- AuSn4, (001) film, about 10 Å thick, with Bi for the outermost Sn: optB88-vdW (remark: doubtful) DOS near EF (about ±0.2 eV) 0.380 states/eV per atom
- ScYB4 (Pmmm, no. 47): TPSS DOS near EF (about ±0.4 eV) 0.318 states/eV per atom
- vacancy-ordered double perovskite SnCs2I6(111) surface, 20.9-Å-thick slab: LDA CBM depth below vacuum 5.63 eV
- Cd4IBr5Cl2, two-dimensional (2D) nanosheet: LDA (remark: doubtful: the cell and its end members may not have kept one structure) E_mix (reference: Cd2I3Cl and Cd2Br3Cl sheets of the same type) 0.662 meV atom⁻¹
- InAlPSb (Cm, no. 8): PBE calculated bandgap energy 0.42 eV
- CrMoN2 (P63/mmc): PBEsol DOS near EF (about ±0.4 eV) 0.599 states/eV per atom
- CdI2-type FeI2: LDA (VWN) (remark: not the ground state) DOS near EF (about ±0.2 eV) 1.271 states/eV per atom, mean Fermi velocity ⟨vF⟩ 0.854 10⁵ m/s, spin polarization P close to the Fermi level -97.66 %, highest spin moment of any atom 3.393 Bohr magnetons; vs observed: ordered moment 3.7 μB (for Fe)
- HfZrO4 (Pc), (010) surface, 5.2 Å film: PBE CBM depth below vacuum 3.34 eV
- anatase-type SnO2: HSE06@PBE calculated minimum vertical band gap 3.979 eV; vs observed: SnO2 (rutile, P42/mnm): band gap 3.8 eV (powder, UV-vis-NIR diffuse reflectance)
- W4Ti (Fmmm, no. 69): EAM (force field) isotropic shear modulus μ (Hill approximation) 118.8 GPa, modulus of elasticity (Hill average) 306.6 GPa
- 1T-HfS2 (P-3m1, no. 164), two-dimensional (2D) nanosheet, 3-layer stack: PBE+D3(BJ) average electron effective mass 0.44 m_0
- ZnSiCS (R3m), sheet, 5 layers: PBE+D4 (remark: doubtful) work function φ 3.77 eV